DFT results

crystal; symmetry; observed; functional; remark; bulk modulus K [GPa]
ordered Ta0.25Nb0.75N; C2/m, no. 12; -; MACE-MPA-0 (machine-learned potential); -; 274
ordered CuSn0.5Ge0.5O3; R3, no. 146; -; DFT-PBEsol; -; 194
LuIn2Al; P4/mmm, no. 123; -; PW91; -; 61
InBi; P4/nmm, no. 129; -; DFT (LDA); -; 41
BaHfPCl; R3m, no. 160; -; PET-OMat-S (machine-learned potential); -; 41
InGaAlSb3; P3m1, no. 156; -; PET-MAD-S 1.6 (machine-learned potential); -; 47
CaCuO2; P4/mmm; bulk modulus 96 GPa; DFT-PBEsol; -; 135
GaYN2; P3m1; -; DFT-PBEsol; -; 129
ordered AlSb0.75As0.25; P-43m, no. 215; -; PET-MAD-S 1.6 (machine-learned potential); -; 54
MnFeP2; Cm; -; PET-OMat-S (machine-learned potential); -; 160
P2Se3; R-3m; -; PBE+D3(BJ); -; 48
LiRhIn2; Fm-3m, no. 225; -; DFT-PBE; -; 91
B7N2P3As2; Imm2, no. 44; -; DFT-PBEsol; -; 186
ZrGeO4; P21/c, no. 14; ZrGeO4 (I41/a): bulk modulus 238 GPa; rigid-ion Morse (force field); -; 264
ordered Cs0.5Rb0.5F; R-3m, no. 166; -; PET-MAD-S 1.6 (machine-learned potential); -; 27
ordered Hg0.5Zn0.5Te; P-4m2, no. 115; -; DFT-PBE; -; 39
BaSrNb2O6; P4/mmm; -; MACE-MPA-0 (machine-learned potential); -; 163
wurtzite HgTe; -; HgTe (F-43m): bulk modulus 42.3 GPa; DFT-PBE; -; 34
CoAl7; P-6m2, no. 187; -; EAM (force field); doubtful: it relaxed to a cell whose proportions differ from the given one's by over 8%; 84
CaPbHf2O6; P4/mmm, no. 123; -; MACE-MPA-0 (machine-learned potential); -; 170
ScNbSi4; I4/mmm, no. 139; -; PET-OMat-S (machine-learned potential); -; 109
Sc2GaAlO6; Cm; -; MACE-MPA-0 (machine-learned potential); -; 128
CdZnTe2; Pmc21; -; Stillinger-Weber (force field); -; 47
Ta; Im-3m, no. 229; bulk modulus 200 GPa; PET-OMat-S (machine-learned potential); -; 187